La4Ir6O19 (I23); r²SCAN, quasi-harmonic to first order; average linear CTE at 300 K (r2SCAN) 7.9 ×10⁻⁶ K⁻¹; r2SCAN average linear TEC in the range 300–1000 K 8.7 ×10⁻⁶ K⁻¹; thermodynamic Gruneisen parameter γ_th at T = 300 K from the r2SCAN meta-GGA 1.24; r2SCAN thermal pressure coefficient at 300 K 3.12 MPa/K
CsB₂C₁₂ (No. 175); r²SCAN, quasi-harmonic to first order; average linear CTE at 300 K (r2SCAN) 9.3 ×10⁻⁶ K⁻¹; r2SCAN average linear TEC in the range 300–1000 K 10.5 ×10⁻⁶ K⁻¹; thermodynamic Gruneisen parameter γ_th at T = 300 K from the r2SCAN meta-GGA 0.66; r2SCAN thermal pressure coefficient at 300 K 0.70 MPa/K
CaPtSn₂O₆ (No. 65); r²SCAN, quasi-harmonic to first order; average linear CTE at 300 K (r2SCAN) 6.0 ×10⁻⁶ K⁻¹; r2SCAN average linear TEC in the range 300–1000 K 7.4 ×10⁻⁶ K⁻¹; thermodynamic Gruneisen parameter γ_th at T = 300 K from the r2SCAN meta-GGA 1.22; r2SCAN thermal pressure coefficient at 300 K 3.05 MPa/K
fcc Cu; r²SCAN, quasi-harmonic to first order; average linear CTE at 300 K (r2SCAN) 14.7 ×10⁻⁶ K⁻¹; r2SCAN average linear TEC in the range 300–1000 K 15.4 ×10⁻⁶ K⁻¹; thermodynamic Gruneisen parameter γ_th at T = 300 K from the r2SCAN meta-GGA 2.05; r2SCAN thermal pressure coefficient at 300 K 7.02 MPa/K [experimental value: linear thermal expansion coefficient 16.5 10⁻⁶/K (298 K, CRC Handbook value), Grüneisen parameter 1.9 (300 K, nominal value)]
FeAlN₂ (No. 115); r²SCAN, quasi-harmonic to first order; average linear CTE at 300 K (r2SCAN) 3.0 ×10⁻⁶ K⁻¹; r2SCAN average linear TEC in the range 300–1000 K 4.7 ×10⁻⁶ K⁻¹; thermodynamic Gruneisen parameter γ_th at T = 300 K from the r2SCAN meta-GGA 0.66; r2SCAN thermal pressure coefficient at 300 K 1.70 MPa/K
LiBiSe₂ (No. 164); r²SCAN+rVV10, quasi-harmonic to first order; average linear CTE at 300 K (r2SCAN) 29.4 ×10⁻⁶ K⁻¹; thermodynamic Gruneisen parameter γ_th at T = 300 K from the r2SCAN meta-GGA 2.11; r2SCAN thermal pressure coefficient at 300 K 3.48 MPa/K
Cs₂CaCdF₆ (No. 225); r²SCAN, quasi-harmonic to first order; average linear CTE at 300 K (r2SCAN) 15.4 ×10⁻⁶ K⁻¹; r2SCAN average linear TEC in the range 300–1000 K 16.6 ×10⁻⁶ K⁻¹; thermodynamic Gruneisen parameter γ_th at T = 300 K from the r2SCAN meta-GGA 1.28; r2SCAN thermal pressure coefficient at 300 K 2.67 MPa/K
Ag₄Zn (No. 87); r²SCAN, quasi-harmonic to first order; average linear CTE at 300 K (r2SCAN) 21.6 ×10⁻⁶ K⁻¹; thermodynamic Gruneisen parameter γ_th at T = 300 K from the r2SCAN meta-GGA 2.71; r2SCAN thermal pressure coefficient at 300 K 6.59 MPa/K
Ge3N4 (P31c); r²SCAN, quasi-harmonic to first order; average linear CTE at 300 K (r2SCAN) 1.8 ×10⁻⁶ K⁻¹; r2SCAN average linear TEC in the range 300–1000 K 3.2 ×10⁻⁶ K⁻¹; thermodynamic Gruneisen parameter γ_th at T = 300 K from the r2SCAN meta-GGA 0.46; r2SCAN thermal pressure coefficient at 300 K 1.00 MPa/K
AlRhO₃ (No. 194); r²SCAN, quasi-harmonic to first order; average linear CTE at 300 K (r2SCAN) 4.6 ×10⁻⁶ K⁻¹; r2SCAN average linear TEC in the range 300–1000 K 6.4 ×10⁻⁶ K⁻¹; thermodynamic Gruneisen parameter γ_th at T = 300 K from the r2SCAN meta-GGA 1.17; r2SCAN thermal pressure coefficient at 300 K 3.27 MPa/K
Cu2Ag6Zn3Si2 (P-43m); r²SCAN, quasi-harmonic to first order; average linear CTE at 300 K (r2SCAN) 21.6 ×10⁻⁶ K⁻¹; thermodynamic Gruneisen parameter γ_th at T = 300 K from the r2SCAN meta-GGA 2.64; r2SCAN thermal pressure coefficient at 300 K 6.91 MPa/K
CdO (F-43m); r²SCAN, quasi-harmonic to first order; average linear CTE at 300 K (r2SCAN) 0.5 ×10⁻⁶ K⁻¹; r2SCAN average linear TEC in the range 300–1000 K 1.8 ×10⁻⁶ K⁻¹; thermodynamic Gruneisen parameter γ_th at T = 300 K from the r2SCAN meta-GGA 0.08; r2SCAN thermal pressure coefficient at 300 K 0.17 MPa/K [experimental value: CdO (Fm-3m): linear thermal expansion coefficient 14.33 10⁻⁶/K (305 to 1005 K)]
Lu₃TaO₇ (No. 20); r²SCAN, quasi-harmonic to first order; average linear CTE at 300 K (r2SCAN) 4.2 ×10⁻⁶ K⁻¹; r2SCAN average linear TEC in the range 300–1000 K 5.2 ×10⁻⁶ K⁻¹; thermodynamic Gruneisen parameter γ_th at T = 300 K from the r2SCAN meta-GGA 0.75; r2SCAN thermal pressure coefficient at 300 K 1.93 MPa/K
FeAl₄N₅ (No. 82); r²SCAN, quasi-harmonic to first order; average linear CTE at 300 K (r2SCAN) 3.1 ×10⁻⁶ K⁻¹; r2SCAN average linear TEC in the range 300–1000 K 4.9 ×10⁻⁶ K⁻¹; thermodynamic Gruneisen parameter γ_th at T = 300 K from the r2SCAN meta-GGA 0.77; r2SCAN thermal pressure coefficient at 300 K 1.87 MPa/K
KSrBi (No. 62); r²SCAN, quasi-harmonic to first order; average linear CTE at 300 K (r2SCAN) 21.0 ×10⁻⁶ K⁻¹; thermodynamic Gruneisen parameter γ_th at T = 300 K from the r2SCAN meta-GGA 1.18; r2SCAN thermal pressure coefficient at 300 K 1.14 MPa/K
La₆Mg₂₃Bi (No. 225); r²SCAN, quasi-harmonic to first order; average linear CTE at 300 K (r2SCAN) 16.5 ×10⁻⁶ K⁻¹; r2SCAN average linear TEC in the range 300–1000 K 17.3 ×10⁻⁶ K⁻¹; thermodynamic Gruneisen parameter γ_th at T = 300 K from the r2SCAN meta-GGA 1.28; r2SCAN thermal pressure coefficient at 300 K 1.90 MPa/K
calcium ferrite-type CaAl₂O₄ (No. 62); r²SCAN, quasi-harmonic to first order; average linear CTE at 300 K (r2SCAN) 8.1 ×10⁻⁶ K⁻¹; r2SCAN average linear TEC in the range 300–1000 K 10.1 ×10⁻⁶ K⁻¹; thermodynamic Gruneisen parameter γ_th at T = 300 K from the r2SCAN meta-GGA 1.58; r2SCAN thermal pressure coefficient at 300 K 4.81 MPa/K [experimental value: CaAl2O4 (P21/c): linear thermal expansion coefficient 6.5 10⁻⁶/K (273 to 1073 K)]
zinc-blende AlAs; r²SCAN, quasi-harmonic to first order; average linear CTE at 300 K (r2SCAN) 4.5 ×10⁻⁶ K⁻¹; r2SCAN average linear TEC in the range 300–1000 K 5.3 ×10⁻⁶ K⁻¹; thermodynamic Gruneisen parameter γ_th at T = 300 K from the r2SCAN meta-GGA 0.63; r2SCAN thermal pressure coefficient at 300 K 1.01 MPa/K [experimental value: linear thermal expansion coefficient 5.2 10⁻⁶/K (300 K), Grüneisen parameter 0.66 (high-temperature value, thermal expansion)]
phenakite-type Be₂GeO₄; r²SCAN, quasi-harmonic to first order; average linear CTE at 300 K (r2SCAN) 3.0 ×10⁻⁶ K⁻¹; r2SCAN average linear TEC in the range 300–1000 K 5.5 ×10⁻⁶ K⁻¹; thermodynamic Gruneisen parameter γ_th at T = 300 K from the r2SCAN meta-GGA 0.58; r2SCAN thermal pressure coefficient at 300 K 1.50 MPa/K
Si6BAs (R3m); r²SCAN, quasi-harmonic to first order; average linear CTE at 300 K (r2SCAN) 3.8 ×10⁻⁶ K⁻¹; r2SCAN average linear TEC in the range 300–1000 K 5.0 ×10⁻⁶ K⁻¹; thermodynamic Gruneisen parameter γ_th at T = 300 K from the r2SCAN meta-GGA 0.64; r2SCAN thermal pressure coefficient at 300 K 1.13 MPa/K
Mg₃Ta₆O₁₁ (No. 164); r²SCAN, quasi-harmonic to first order; average linear CTE at 300 K (r2SCAN) 5.3 ×10⁻⁶ K⁻¹; r2SCAN average linear TEC in the range 300–1000 K 6.6 ×10⁻⁶ K⁻¹; thermodynamic Gruneisen parameter γ_th at T = 300 K from the r2SCAN meta-GGA 1.17; r2SCAN thermal pressure coefficient at 300 K 3.15 MPa/K
Al₂(CN₂)₃ (No. 167); r²SCAN, quasi-harmonic to first order; average linear CTE at 300 K (r2SCAN) 5.5 ×10⁻⁶ K⁻¹; r2SCAN average linear TEC in the range 300–1000 K 7.0 ×10⁻⁶ K⁻¹; thermodynamic Gruneisen parameter γ_th at T = 300 K from the r2SCAN meta-GGA 0.67; r2SCAN thermal pressure coefficient at 300 K 1.53 MPa/K
Sc₃Ni₂Os₄ (No. 63); r²SCAN, quasi-harmonic to first order; average linear CTE at 300 K (r2SCAN) 7.2 ×10⁻⁶ K⁻¹; r2SCAN average linear TEC in the range 300–1000 K 7.6 ×10⁻⁶ K⁻¹; thermodynamic Gruneisen parameter γ_th at T = 300 K from the r2SCAN meta-GGA 1.74; r2SCAN thermal pressure coefficient at 300 K 4.44 MPa/K
ZnAl₂S₄ (No. 82); r²SCAN, quasi-harmonic to first order; average linear CTE at 300 K (r2SCAN) 6.8 ×10⁻⁶ K⁻¹; r2SCAN average linear TEC in the range 300–1000 K 7.8 ×10⁻⁶ K⁻¹; thermodynamic Gruneisen parameter γ_th at T = 300 K from the r2SCAN meta-GGA 0.62; r2SCAN thermal pressure coefficient at 300 K 1.04 MPa/K
Al₄B₆O₁₅ (No. 146); r²SCAN, quasi-harmonic to first order; average linear CTE at 300 K (r2SCAN) 4.0 ×10⁻⁶ K⁻¹; r2SCAN average linear TEC in the range 300–1000 K 5.8 ×10⁻⁶ K⁻¹; thermodynamic Gruneisen parameter γ_th at T = 300 K from the r2SCAN meta-GGA 0.54; r2SCAN thermal pressure coefficient at 300 K 1.22 MPa/K
Ti3B4N (R-3m); r²SCAN, quasi-harmonic to first order; average linear CTE at 300 K (r2SCAN) 6.0 ×10⁻⁶ K⁻¹; r2SCAN average linear TEC in the range 300–1000 K 7.9 ×10⁻⁶ K⁻¹; thermodynamic Gruneisen parameter γ_th at T = 300 K from the r2SCAN meta-GGA 1.53; r2SCAN thermal pressure coefficient at 300 K 4.58 MPa/K; linear thermal expansion coefficient along the a axis at 300 K (r2SCAN) 5.4 ×10⁻⁶ K⁻¹; r2SCAN b-axis CTE at 300 K 5.4 ×10⁻⁶ K⁻¹
pyrite-type IrO₂; r²SCAN, quasi-harmonic to first order; average linear CTE at 300 K (r2SCAN) 3.9 ×10⁻⁶ K⁻¹; r2SCAN average linear TEC in the range 300–1000 K 5.1 ×10⁻⁶ K⁻¹; thermodynamic Gruneisen parameter γ_th at T = 300 K from the r2SCAN meta-GGA 1.20; r2SCAN thermal pressure coefficient at 300 K 3.65 MPa/K [experimental value: IrO2 (P42/mnm): linear thermal expansion coefficient 3.8 10⁻⁶/K (in the basal plane, 300 K)]
MgO (Fm-3m); r²SCAN, quasi-harmonic to first order; average linear CTE at 300 K (r2SCAN) 10.7 ×10⁻⁶ K⁻¹; r2SCAN average linear TEC in the range 300–1000 K 13.0 ×10⁻⁶ K⁻¹; thermodynamic Gruneisen parameter γ_th at T = 300 K from the r2SCAN meta-GGA 1.58; r2SCAN thermal pressure coefficient at 300 K 5.16 MPa/K [experimental value: linear thermal expansion coefficient 10.5 10⁻⁶/K (300 K, handbook value), Grüneisen parameter 1.5 (rock salt)]
RbNa₂Bi (No. 225); r²SCAN+rVV10, quasi-harmonic to first order; average linear CTE at 300 K (r2SCAN) 37.7 ×10⁻⁶ K⁻¹; thermodynamic Gruneisen parameter γ_th at T = 300 K from the r2SCAN meta-GGA 1.62; r2SCAN thermal pressure coefficient at 300 K 2.08 MPa/K
SrCaZr₂O₆ (No. 26); r²SCAN, quasi-harmonic to first order; average linear CTE at 300 K (r2SCAN) 8.6 ×10⁻⁶ K⁻¹; r2SCAN average linear TEC in the range 300–1000 K 9.8 ×10⁻⁶ K⁻¹; thermodynamic Gruneisen parameter γ_th at T = 300 K from the r2SCAN meta-GGA 1.61; r2SCAN thermal pressure coefficient at 300 K 4.04 MPa/K; linear thermal expansion coefficient along the a axis at 300 K (r2SCAN) 11.7 ×10⁻⁶ K⁻¹; r2SCAN b-axis CTE at 300 K 12.3 ×10⁻⁶ K⁻¹
ZrSn3O8 (P2/m); r²SCAN, quasi-harmonic to first order; average linear CTE at 300 K (r2SCAN) 3.3 ×10⁻⁶ K⁻¹; r2SCAN average linear TEC in the range 300–1000 K 4.6 ×10⁻⁶ K⁻¹; thermodynamic Gruneisen parameter γ_th at T = 300 K from the r2SCAN meta-GGA 0.80; r2SCAN thermal pressure coefficient at 300 K 2.00 MPa/K
InAl₂BiSb₂ (No. 119); r²SCAN+rVV10, quasi-harmonic to first order; average linear CTE at 300 K (r2SCAN) 4.8 ×10⁻⁶ K⁻¹; r2SCAN average linear TEC in the range 300–1000 K 5.3 ×10⁻⁶ K⁻¹; thermodynamic Gruneisen parameter γ_th at T = 300 K from the r2SCAN meta-GGA 0.58; r2SCAN thermal pressure coefficient at 300 K 0.71 MPa/K